At the PBE level, ZrV3O8 in C2/m (uniaxial strain ∥ [010]: -1%) shows a mean atomic volume of 10.7 A^3/atom.
At the LDA level, Hf2CO in R-3m shows a formation enthalpy of -2.05 eV/atom.
According to LDA, Ga3Al3N4As2 in Pmm2 (-1% uniaxial strain along [010]) has a DOS within ~0.4 eV of E_F of 0.122 states/eV per atom.
Experiment gives PtZn (P4/mmm) at ambient pressure a = 2.864, c = 3.51 Å (diffraction). At the PBE level, L10 PtZn (under an applied pressure of 12 GPa) shows a lattice parameter along the a axis of 2.827 Å, a unit cell dimension c of 3.448 Å, a crystallographic density D_x of 15.69 g cm⁻³, an average nearest-neighbor distance of 2.640 Å, a shortest center-to-vertex distance in the Zn coordination polyhedron of 2.640 Å and a largest Zn–ligand distance in the first coordination shell of 2.827 Å.
According to PBE, m-ZrO2 (under biaxial strain of -1.5% in the (010) plane, other dimensions fixed) has an average nearest-neighbor distance of 2.087 Å, a shortest center-to-vertex distance in the O coordination polyhedron of 2.057 Å and a largest O–ligand distance in the first coordination shell of 2.250 Å.
At the PBE level, Li2TaNbSe6 in R3 shows a crystallographic density D_x of 5.662 g cm⁻³, an average nearest-neighbor distance of 2.515 Å, a lattice parameter along the a axis of 6.635 Å, a unit cell dimension c of 17.58 Å and an average distance from the Se site to its 4 nearest neighbors of 2.649 Å.
At the LDA level, MgLaYO4 in I4mm (on the lattice of MgLaScO4) shows an average electron effective mass of 0.51 m0.
At the MACE-MPA-0+D3(BJ) (machine-learned potential) level, HgZnS2 in P6_3mc (uniaxial strain ∥ [11-20]: +1.6%) shows a lowest q = 0 optical phonon frequency ν_opt (minus sign if imaginary) of 26.58 cm⁻¹.